First-principles data

| compound | symmetry | case | method | remark | result | observed |
|---|---|---|---|---|---|---|
| CoLi2Mn3O8 | R3m | ε_biax = +1% in the (0001) plane, all other strains zero | PBEsol+U | - | largest local spin magnetic moment μ_spin 3.068 μ_B | - |
| GeMgO3 | C2/m | - | PBE0@PBE | - | computed minimum direct band gap 5.457 eV | GeMgO3 (Pbca): optical gap 5.68 eV (polycrystal, 295 K, diffuse reflectance) |
| O4SiW | P-42_1m | - | TPSS | - | volume 9.4 Å^3/atom | - |
| MoReSn2S8 | Pmm2 | +1% uniaxial strain along [001] | rev-vdW-DF2 | - | longest Re–neighbour distance in the first coordination sphere 2.411 angstrom; average transverse strain -0.212 % | - |
| O5Ta2 | Pmm2 | -1.2% uniaxial deformation along [010] | GGA-PBEsol | - | hole effective mass m_h* harmonically averaged over directions 1.872 m_0; strain-induced change in total energy 1.371 meV/atom; uniaxial stress σ (positive in tension) -3.021 GPa | - |
| CaClF | P4/nmm | (001)-plane biaxial strain: +0.75% | r²SCAN+D3(BJ) | - | strain-induced change in total energy 0.401 meV/atom; mean biaxial stress (tension positive) 0.641 GPa | - |
| cubic perovskite O3SnSr | - | - | r²SCAN | - | effective mass of electrons 0.23 m_0 | - |
| As2Co3Zn3 | Pmm2 | - | MACE-MPA-0 (machine-learned potential) | - | lowest optical-branch frequency at the BZ center (negative for an imaginary mode) 16.41 cm-1 | - |
| spinel CoNi2S4 | - | (001)-plane biaxial strain: -1.2% | GGA-PBE | - | D(E) averaged from about 0.4 eV below to about 0.4 eV above E_F 0.500 states/eV per atom | - |
| CdGeN2 | P21/c | - | SevenNet-0 (machine-learned potential) | - | lowest optical-branch frequency at the BZ center (negative for an imaginary mode) 61.33 cm-1 | - |
| Pt4S3Se4Te | Pm | - | rev-vdW-DF2 | - | volume 21.5 Å^3/atom | - |
| Hg4SSe2Te | P3m1 | - | GGA-PBEsol | - | G_VRH 12.83 GPa; Hill-averaged Young's modulus 35.36 GPa; stiffness matrix element C11 65.86 GPa; stiffness matrix element C12 42.44 GPa; stiffness matrix element C13 35.02 GPa; stiffness matrix element C33 77.73 GPa | - |
| CeSn3 | Pm-3m | - | r²SCAN | - | D(E) averaged from about 0.2 eV below to about 0.2 eV above E_F 1.277 states/eV per atom; G_VRH 34.43 GPa; Hill-averaged Young's modulus 88.33 GPa; stiffness matrix element C11 102.2 GPa; stiffness matrix element C12 50.59 GPa; stiffness matrix element C44 41.73 GPa | Young's modulus 69 GPa (nanoindentation), C11 81 GPa |
| PbS2Sn | Pmc2_1 | - | LDA | doubtful: it includes the strain energy of another functional's geometry | energy per atom referenced to the C2/m structure -8.19 meV/atom | - |
| F2HfI2 | P2/m | keeping the HfF2Br2 lattice | PBE+D3(BJ) | - | mean nearest-neighbor separation 2.314 angstrom; I-site bond distance averaged over the first neighbor shell 2.687 angstrom | - |
| BaNi2As2O8 | R-3 | on the lattice of BaNi2P2O8 | GGA-PBEsol | - | net magnetic moment μ 0.00 μB/atom | - |
| AlHf | P-6m2 | +2% [1-100] uniaxial strain, lateral dimensions fixed | GGA-PBEsol | - | mean nearest-neighbor separation 2.982 angstrom; minimum distance from Hf to its nearest neighbors 2.982 angstrom; longest Hf–neighbour distance in the first coordination sphere 3.070 angstrom | - |
| AlMo6Pt | Pm-3 | +1.5% uniaxial deformation along [110] | GGA-PBEsol | - | theoretical density 10.91 g/cm³; mean nearest-neighbor separation 2.513 angstrom; minimum distance from Mo to its nearest neighbors 2.421 angstrom; longest Mo–neighbour distance in the first coordination sphere 3.069 angstrom; average transverse strain -0.449 % | - |
| KO6ScSn2 | Amm2 | - | TPSS | - | hole effective mass m_h* harmonically averaged over directions 1.546 m_0 | - |
| AlLuN2 | I4_1/amd | - | GGA-PBE | - | lowest optical-branch frequency at the BZ center (negative for an imaginary mode) -245.1 cm-1; direction-averaged optical dielectric constant 7.354 | - |
| FH2La | P6/mmm | -2% uniaxial deformation along [11-20] | GGA-PBEsol | - | unit-cell edge length a 4.137 angstrom; lattice parameter c 4.613 angstrom; theoretical density 3.937 g/cm³; mean nearest-neighbor separation 2.323 angstrom; minimum distance from La to its nearest neighbors 2.306 angstrom; longest La–neighbour distance in the first coordination sphere 2.387 angstrom | - |
| Al6C10Hf3Zr3 | P3m1 | external pressure of 5 GPa | GGA-PBE | - | D(E) averaged from about 0.4 eV below to about 0.4 eV above E_F 0.088 states/eV per atom | - |
| N6Ti3V2Zr | Pmm2 | - | GGA-PBEsol | - | D(E) averaged from about 0.4 eV below to about 0.4 eV above E_F 0.574 states/eV per atom | - |
| AlInN4Y2 | P-4m2 | +0.5% uniaxial deformation along [100] | HSE06@PBE | - | computed band gap E_g 1.20 eV | - |